First-principles data

1. Ti6PtAg [Pm-3]: DFT-PBEsol ρ(300 K) 52.8 μΩ-cm
2. Na2GeBr4 [Cmmm, orthorhombic]: MACE-MPA-0 (machine-learned potential) V/N 31.5 A^3/atom
3. ZrTiPt [P4/nmm, tetragonal]: EAM (force field) lowest q = 0 optical phonon frequency ν_opt (minus sign if imaginary) 66.93 cm⁻¹
4. ordered Ta0.5Nb0.5Sb [Pmm2, orthorhombic]: DFT-HSE06 lowest q = 0 optical phonon frequency ν_opt (minus sign if imaginary) 54.08 cm⁻¹
5. hcp In [P63/mmc], started as Cmcm: DFT-PBEsol (remark: doubtful) energy difference ΔE with respect to the I4/mmm phase 1.36 meV per atom
6. Sc3VP4 [P3m1, trigonal]: DFT-HSE06 C33 232.6 GPa, C44 99.10 GPa, ν_VRH 0.219, aggregate compressional wave velocity VP 7.746 km s⁻¹, polycrystalline transverse sound velocity 4.645 km s⁻¹, Debye temperature (elastic) 591.0 K
7. TiSn3S3Se5 [P3m1, trigonal], uniaxial [1-100] strain of -0.8%: PET-MAD-S 1.6+D3(BJ) (machine-learned potential) V/N 23.9 A^3/atom
8. Cd4Hg2STe5 [P3m1, trigonal], (0001) biaxial strain, ε = +2%: PET-OMAD-S (machine-learned potential) lowest q = 0 optical phonon frequency ν_opt (minus sign if imaginary) 14.40 cm⁻¹
9. Ba2Ca2SbTe2Cl [I4/mmm]: PET-MAD-S 1.6 (machine-learned potential) G_Hill 18.53 GPa, Hill-averaged Young's modulus 46.12 GPa, C11 77.64 GPa, C12 13.11 GPa, C13 10.00 GPa, C33 54.14 GPa
10. In3Ga3P4Sb2 [P3m1]: PET-MAD-S 1.6 (machine-learned potential) (remark: without LO-TO splitting) top zone-centre optical mode 359 cm⁻¹
11. Ni2In [Fd-3m, cubic]: r2SCAN+rVV10 E_f -0.02 eV/atom
12. ordered In0.8Al0.2As [I-4m2, tetragonal], with the lattice vectors of In4AlP5: DFT-HSE06 calculated VBM–CBM gap 1.46 eV
13. ordered Ta1.5Nb2.5Au [Amm2, orthorhombic]: DFT-HSE06 D(E) averaged from about 0.2 eV below to about 0.2 eV above EF 0.711 states/eV per atom
14. ordered CaGe0.5Si0.5N2 [I-4, tetragonal]: DFT-PBEsol (remark: without LO-TO splitting) top zone-centre optical mode 830 cm⁻¹
15. LaCuSi [P6_3/mmc, hexagonal], uniaxial [11-20] strain of -4.5%: PET-OMat-S (machine-learned potential) V/N 21.1 A^3/atom; vs experimental value: unstrained LaCuSi (P63/mmc): volume 21.41 Å³/atom (diffraction)
16. RbY2AgS4 [P-6m2, hexagonal]: BEEF-vdW electron effective mass m* 0.77 mₑ